Computed values

When Na2Se (C1, Fm-3m) at ambient pressure is measured, the density is 2.625 g/cm³. When Na2Se (CaF2 type, Fm-3m) at ambient pressure is measured, a = 6.82 Å. DFT-PBEsol predicts that antifluorite Na2Se (Fm-3m) (at 2 GPa) has a unit cell dimension a of 6.610 Å, a mass per unit volume of 2.874 g/cm³, a mean nearest-neighbour distance of 2.862 Å, a shortest bond length from Na to its first coordination sphere of 2.862 Å, a first-shell Na bond distance (max.) of 2.862 Å and a ΔV/V of -6.518 %.
DFT-PBEsol predicts that TiW2Al (P4/mmm) has a unit cell dimension a of 3.303 Å, a unit-cell parameter c of 5.658 Å, a mass per unit volume of 11.91 g/cm³ and a mean nearest-neighbour distance of 2.663 Å.
In experiments on unstrained C (graphite, P63/mmc), a = 2.456, c = 6.706 Å. In experiments on unstrained C (hexagonal diamond (lonsdaleite, 2H), P63/mmc), the density is 3.52 g/cm³ (theoretical density from lattice constants). rev-vdW-DF2 gives 2H graphite (C) ((0001) plane strained biaxially by +2.4%) a unit cell dimension a of 2.524 Å, a unit-cell parameter c of 6.630 Å, a mass per unit volume of 2.180 g/cm³, a mean nearest-neighbour distance of 1.457 Å, a shortest bond length from C to its first coordination sphere of 1.457 Å and a first-shell C bond distance (max.) of 1.457 Å.
Measurements on TiC (Fm-3m) find a = 4.33 Å and a density of 4.93 g/cm³ (face-centred cubic, 298 K). DFT-PBEsol gives rock-salt TiC a unit cell dimension a of 4.293 Å, a mass per unit volume of 5.026 g/cm³, a mean nearest-neighbour distance of 2.147 Å and a mean Ti–neighbor distance (6 nearest neighbors) of 2.147 Å.
Experiment gives NbB2 (P6/mmm) a = 3.086, c = 3.318 Å (AlB2 type) and a density of 6.98 g/cm³ (hexagonal). DFT-PBEsol gives AlB2-type NbB$_2$ a unit cell dimension a of 3.094 Å, a unit-cell parameter c of 3.290 Å, a mass per unit volume of 6.971 g/cm³, a mean nearest-neighbour distance of 2.000 Å and a mean Nb–neighbor distance (12 nearest neighbors) of 2.428 Å.
DFT-PBEsol predicts that AlBNP (P3m1) has a unit cell dimension a of 3.155 Å, a unit-cell parameter c of 5.304 Å, a mass per unit volume of 3.007 g/cm³, a mean nearest-neighbour distance of 1.766 Å, a shortest bond length from B to its first coordination sphere of 1.594 Å and a first-shell B bond distance (max.) of 1.594 Å.
When NbLiO2 (P63/mmc) is measured, a = 2.921, c = 10.459 Å (diffraction). DFT-PBEsol predicts that layered NbLiO$_2$ has a unit cell dimension a of 2.891 Å, a unit-cell parameter c of 10.39 Å, a mass per unit volume of 5.821 g/cm³, a mean nearest-neighbour distance of 2.110 Å, a shortest bond length from Nb to its first coordination sphere of 2.125 Å and a first-shell Nb bond distance (max.) of 2.125 Å.
When BaFCl (P4/nmm) at ambient pressure is measured, a = 4.394 Å. When BaFCl (tetragonal, P4/nmm) at ambient pressure is measured, the density is 4.51 g/cm³ (291 K). DFT-PBEsol predicts that matlockite-type BaFCl (P4/nmm) (at 6 GPa) has a unit cell dimension a of 4.214 Å, a unit-cell parameter c of 6.970 Å, a mass per unit volume of 5.147 g/cm³, a mean nearest-neighbour distance of 2.727 Å, a shortest bond length from Cl to its first coordination sphere of 3.040 Å and a first-shell Cl bond distance (max.) of 3.237 Å.
In the lab, LiBaSb (P63/mmc) shows a = 4.898, c = 9.014 Å (293 K, diffraction). DFT-PBEsol gives lithium barium antimonide (LiBaSb) (P6$_3$/mmc) a unit cell dimension a of 4.881 Å, a unit-cell parameter c of 8.935 Å, a mass per unit volume of 4.792 g/cm³ and a mean nearest-neighbour distance of 3.078 Å.
Experimentally, Re (P63/mmc) at ambient pressure has a density of 20.8 g/cm³ (298 K). Experimentally, Re (hexagonal, P63/mmc) at ambient pressure has a = 2.757, c = 4.463 Å. DFT-PBEsol predicts that hcp Re (at 6 gigapascals) has a unit cell dimension a of 2.737 Å, a unit-cell parameter c of 4.423 Å, a mass per unit volume of 21.55 g/cm³, a mean nearest-neighbour distance of 2.718 Å, a shortest bond length from Re to its first coordination sphere of 2.718 Å and a first-shell Re bond distance (max.) of 2.737 Å.
In the lab, NiAl (Pm-3m) shows a = 2.887 Å (298 K) and a density of 5.9 g/cm³ (B2, approximate). DFT-PBEsol predicts that B2 NiAl (Pm-3m) has a unit cell dimension a of 2.862 Å, a mass per unit volume of 6.069 g/cm³ and a mean nearest-neighbour distance of 2.478 Å.
Measurements on BP (F-43m) find a = 4.537 Å (zinc blende) and a density of 2.9 g/cm³. DFT-PBEsol gives zinc-blende BP (F-43m) a unit cell dimension a of 4.521 Å, a mass per unit volume of 3.004 g/cm³, a mean nearest-neighbour distance of 1.957 Å, a shortest bond length from B to its first coordination sphere of 1.957 Å and a first-shell B bond distance (max.) of 1.957 Å.
In experiments on Na (Im-3m), a = 4.28 Å and the density is 0.968 g/cm³ (near STP). DFT-PBEsol predicts that body-centered cubic Na has a unit cell dimension a of 4.152 Å, a mass per unit volume of 1.066 g/cm³, a mean nearest-neighbour distance of 3.596 Å and a mean Na–neighbor distance (8 nearest neighbors) of 3.596 Å.
As measured, unstrained NiAs (NiAs type, P63/mmc) has a = 3.6, c = 5.01 Å. As measured, unstrained NiAs (niccolite, P63/mmc) has a density of 7.8 g/cm³. DFT-PBEsol gives nickeline (NiAs) (-0.75% uniaxial deformation along [0001]) a unit cell dimension a of 3.608 Å, a unit-cell parameter c of 4.904 Å, a mass per unit volume of 8.025 g/cm³, a mean nearest-neighbour distance of 2.417 Å, a shortest bond length from Ni to its first coordination sphere of 2.417 Å and a first-shell Ni bond distance (max.) of 2.452 Å.
In the lab, AlN (P63mc) shows a = 3.11, c = 4.98 Å (bulk) and a density of 3.26 g/cm³ (hexagonal, theoretical). DFT-PBEsol gives wurtzite AlN (P6$_3$mc) a unit cell dimension a of 3.121 Å, a unit-cell parameter c of 4.996 Å, a mass per unit volume of 3.231 g/cm³, a mean nearest-neighbour distance of 1.896 Å, a shortest bond length from Al to its first coordination sphere of 1.896 Å and a first-shell Al bond distance (max.) of 1.908 Å.
Experiment gives AlF3 (R-3c) a = 4.925, c = 12.448 Å (VF3 type) and a density of 3.197 g/cm³ (293 K). DFT-PBEsol gives rhombohedral AlF$_3$ a unit cell dimension a of 4.973 Å, a unit-cell parameter c of 12.52 Å, a mass per unit volume of 3.120 g/cm³ and a mean nearest-neighbour distance of 1.810 Å.